First-principles data

Formula	Space group	System	Theory	Result	measured
MgCuF3	Pm-3m	-	vdW-DF-cx	density of states within about 0.4 eV of the Fermi level 2.064 states/eV per atom	-
tetradymite-type Sb2SeTe2	-	free-standing 2D crystal, 3-layer	PBE+D3(BJ)	electron affinity 4.4 eV	-
monoclinic yttrium orthoniobate (YNbO4)	P2/c, #13	(001)-oriented surface, 13.1 Å slab	SevenNet-0 (machine-learned potential)	surface energy 0.8 J/m²	-
SbTaO4	Pnna	-	PBE	density 7.181 g/cm³; mean distance to the nearest neighbour 1.974 Å; lattice constant a 5.632 Å; lattice constant b 11.99 Å; lattice constant c 5.023 Å; mean distance from Sb to its 2 nearest neighbours 2.049 Å	a = 4.916, b = 11.78, c = 5.542 Å (diffraction, on the paper's own axes); SbTaO4 (stibiotantalite, Pna21): density 7.5 g/cm³ (single crystal, specific gravity)